[r²SCAN+D3(BJ)-ATM] MgSc2Se4 in No. 121 (remark: without LO-TO splitting): top zone-centre optical mode = 304 cm^-1
[DFT (PBEsol)] Ga2Si2O7 in No. 12 (remark: without LO-TO splitting): top zone-centre optical mode = 1192 cm^-1
[HSEsol] Ti4NbCo in P4/mmm (remark: without LO-TO splitting): top zone-centre optical mode = 312 cm^-1
[r2SCAN meta-GGA] CrCu2Pd in No. 123, in the unit cell of CrPt2Pd (remark: without LO-TO splitting): top zone-centre optical mode = 196 cm^-1
[DFT (PBEsol)] SrPdO3 in C2/m, +2% biaxial strain in the (010) plane (remark: without LO-TO splitting): top zone-centre optical mode = 603 cm^-1
[DFT (PBEsol)] YTlSe2 in No. 194, biaxial ε∥ = -1%, (0001) plane (remark: without LO-TO splitting): top zone-centre optical mode = 230 cm^-1
[r2SCAN meta-GGA] PtSe in No. 160, biaxial ε∥ = +2%, (0001) plane (remark: without LO-TO splitting): top zone-centre optical mode = 220 cm^-1
[HSE06 hybrid DFT] Zn2MgAl2 in I4/mmm (remark: without LO-TO splitting): top zone-centre optical mode = 320 cm^-1
[DFT (PBEsol)] Zr8AlGa in P4/m (remark: without LO-TO splitting): top zone-centre optical mode = 248 cm^-1
[DFT (PBEsol)] HgTe in No. 136, biaxial ε∥ = +1.5%, (001) plane (remark: without LO-TO splitting): top zone-centre optical mode = 136 cm^-1 [lab value: HgTe (zinc blende, F-43m): highest zone-centre phonon = 116 cm⁻¹ (film, 1.5 K, resonant Raman scattering)]
[r2SCAN meta-GGA] Ag2Al2Se3Te in No. 5, biaxial ε∥ = -2%, (001) plane (remark: without LO-TO splitting): top zone-centre optical mode = 363 cm^-1
[MACE-MPA-0 (machine-learned potential)] LiFe2Si in Fm-3m (remark: without LO-TO splitting): top zone-centre optical mode = 403 cm^-1
[HSE06+D3(BJ)] AsOF in No. 33, ε_[001] = +1%, uniaxial (remark: without LO-TO splitting): top zone-centre optical mode = 836 cm^-1
[rVV10] BCl3 in No. 176, under an applied pressure of 4 GPa (remark: without LO-TO splitting): top zone-centre optical mode = 900 cm^-1
[DFT (PBEsol)] Sn2Ge3C in No. 156, biaxial ε∥ = -1.2%, (10-10) plane (remark: without LO-TO splitting): top zone-centre optical mode = 597 cm^-1
[DFT-LDA] pyrite-type PbO2 in No. 205, shear strain of +4.5% between the [110] and [001] directions (remark: without LO-TO splitting): top zone-centre optical mode = 575 cm^-1 [lab value: unstrained PbO2 (P42/mnm): highest zone-centre phonon = 653 cm⁻¹ (Raman)]
[r2SCAN meta-GGA] LaZnPO in No. 166, ε_[11-20] = -1.5%, uniaxial (remark: without LO-TO splitting): top zone-centre optical mode = 414 cm^-1
[rVV10] N2O in No. 62, under an applied pressure of 4 GPa (remark: without LO-TO splitting): top zone-centre optical mode = 2251 cm^-1
[PET-OMat-S (machine-learned potential)] FeNi4 in No. 71, biaxial ε∥ = -1.5%, (100) plane (remark: without LO-TO splitting): top zone-centre optical mode = 280 cm^-1
[r2SCAN meta-GGA] Co4Ni in No. 71, biaxial ε∥ = +1.2%, (100) plane (remark: without LO-TO splitting): top zone-centre optical mode = 247 cm^-1
[DFT (PBEsol)] Sc4Se5S in No. 6 (remark: without LO-TO splitting): top zone-centre optical mode = 333 cm^-1
[DFT-LDA] ZrAuAl2 in P4/mmm (remark: without LO-TO splitting): top zone-centre optical mode = 329 cm^-1
[r2SCAN meta-GGA] Cs2TeCl4I2 in No. 139, under an applied pressure of 1.5 GPa (remark: without LO-TO splitting): top zone-centre optical mode = 270 cm^-1
[PET-OMat-S (machine-learned potential)] ScTiAu2 in No. 123 (remark: without LO-TO splitting): top zone-centre optical mode = 227 cm^-1